Computed values

Task: estimate the GGA-PBEsol result for TiNiSi$_{2}$ (space group P4/mmm) ((010) in-plane biaxial strain of +0.75%).
Answer: volume 12.5 Å³/atom

Q: What does GGA-PBEsol give for breithauptite (NiSb) (space group P63/mmc) (+1% biaxial strain in the (0001) plane)?
A: The volume is 17.0 Å³/atom.
In the lab, unstrained NiSb (P63/mmc) shows a volume of 17.28 Å³/atom (diffraction).

Q: What does PBE+U give for BaMnFeO$_{4}$ (space group Cmc2$_{1}$)?
A: The volume is 16.2 Å³/atom.

Task: estimate the GGA-PBEsol result for Ga$_{2}$AlSb$_{3}$ (space group C222$_{1}$).
Answer: volume 28.8 Å³/atom

Q: What does GFN1-xTB (tight binding) give for Si3CGe2 (space group Imm2) (-1% uniaxial strain along [010])?
A: The volume is 18.1 Å³/atom.

Task: estimate the GGA-PBEsol result for L12 NiPd$_{3}$.
Answer: volume 13.6 Å³/atom

Task: estimate the GGA-PBE result for Si$_{5}$GeN$_{8}$ (space group Pm).
Answer: volume 10.9 Å³/atom

Q: What does rigid-ion Morse (force field) give for MgSiO$_{3}$ (space group C2/m)?
A: The volume is 10.2 Å³/atom.
Measurements on MgSiO3 (Pbca) find a volume of 10.41 Å³/atom (diffraction).

Task: estimate the GGA-PBEsol result for SrLi2Ga (space group R-3m).
Answer: volume 23.9 Å³/atom

Q: What does optB88-vdW give for ScZn$_{2}$Te$_{3}$F (space group P$\bar{6}$m2)?
A: The volume is 22.1 Å³/atom.

Task: estimate the rev-vdW-DF2 result for paraelectric LiNbO$_{3}$.
Answer: volume 10.9 Å³/atom
In experiments on LiNbO3 (R-3c), the volume is 10.29 Å³/atom (diffraction).

Q: What does PET-MAD-S 1.6 (machine-learned potential) give for YZn3 (space group Fm-3m) (at 3 GPa)?
A: The volume is 17.0 Å³/atom.
Experimentally, YZn3 (Pnma) at ambient pressure has a volume of 18.62 Å³/atom (diffraction).

Task: estimate the AM05 result for Cr$_{3}$C$_{2}$N (space group P$\bar{6}$2m) ((0001) in-plane biaxial strain of +1.6%) (remark: doubtful).
Answer: volume 8.1 Å³/atom

Q: What does GGA-PBEsol give for CoNiGeSi (space group Pm) (-1% uniaxial strain along [001])?
A: The volume is 12.2 Å³/atom.

Task: estimate the GGA-PBE result for ZnTe (pressure: 3 GPa).
Answer: volume 27.8 Å³/atom
When ZnTe (F-43m) at ambient pressure is measured, the volume is 28.22 Å³/atom (diffraction).

Q: What does PBE+U give for Rb$_{2}$KGdCl$_{6}$ (space group Fm$\bar{3}$m)?
A: The volume is 36.4 Å³/atom.

Task: estimate the GGA-PBE result for Ti4Si3Ge (space group P2/m) (-0.5% biaxial strain in the (001) plane).
Answer: volume 15.0 Å³/atom

Q: What does PET-OMAD-S (machine-learned potential) give for Ag$_{2}$F (space group P$\bar{3}$m1)?
A: The volume is 14.3 Å³/atom.
In the lab, it shows a volume of 14.56 Å³/atom (diffraction).

Task: estimate the r²SCAN result for MoPt (space group P$\bar{3}$m1).
Answer: volume 15.6 Å³/atom

Task: estimate the GGA-PBEsol result for In (space group Im-3m).
Answer: volume 25.8 Å³/atom
In experiments on In (I4/mmm), the volume is 26.02 Å³/atom (diffraction).

Q: What does r2SCAN+D3(BJ)-ATM give for wurtzite AlP?
A: The volume is 20.4 Å³/atom.

Task: estimate the PET-MAD-S 1.6+D3(BJ) (machine-learned potential) result for Al$_{2}$PAs (space group R3m).
Answer: volume 21.4 Å³/atom

Task: estimate the optB88-vdW result for KH$_{2}$PO$_{3}$S (space group Cm) ((010) in-plane biaxial strain of +1%).
Answer: volume 14.1 Å³/atom
When unstrained KH2PO3S (Cm) is measured, the volume is 14.40 Å³/atom (293 K, diffraction).

Q: What does DFT-LDA give for InGe (space group F$\bar{4}$3m)?
A: The volume is 27.4 Å³/atom.